First-principles data

According to PET-OMat-S (machine-learned potential), VTaC₂ [P-6m2, #187] has a bulk modulus of 231 GPa.

According to PBEsol, AlCuWTi [F-43m, #216] has a bulk modulus of 164 GPa.

According to PET-OMAD-S (machine-learned potential), ordered In₀.₅Al₀.₅Sb [R3m, #160] has a bulk modulus of 47 GPa.

At the PET-OMAD-S (machine-learned potential) level, diamond (C) (under an applied pressure of 4 GPa) shows a bulk modulus of 440 GPa. Measurements on C (diamond, Fd-3m) at ambient pressure find a bulk modulus of 443 GPa.

According to PBE, Ag [Fm-3m, #225] has a bulk modulus of 91 GPa. Experiment gives Ag (Fm-3m) a bulk modulus of 103 GPa (fcc, isothermal).

At the PET-OMAD-S (machine-learned potential) level, B1 SrTe shows a bulk modulus of 32 GPa. As measured, it has a bulk modulus of 40 GPa (powder, high-pressure X-ray diffraction).

At the PBEsol level, WCr [Pm-3m, #221] shows a bulk modulus of 305 GPa.

At the PET-OMAD-S (machine-learned potential) level, ordered Al₀.₇₅Ga₀.₂₅N [P-4m2, #115] shows a bulk modulus of 191 GPa.

According to PBEsol, rock-salt TiC has a bulk modulus of 266 GPa. As measured, it has a bulk modulus of 242 GPa (NaCl structure, from elastic constants).

According to PET-OMAD-S (machine-learned potential), Heusler InNi₂Mg has a bulk modulus of 114 GPa.

At the PET-OMAD-S (machine-learned potential) level, OsSe₂ [Pa-3, #205] shows a bulk modulus of 160 GPa.

At the PBEsol level, zinc-blende ZnS [F-43m] shows a bulk modulus of 79 GPa. Experiment gives it a bulk modulus of 77 GPa (zincblende, low-temperature limit).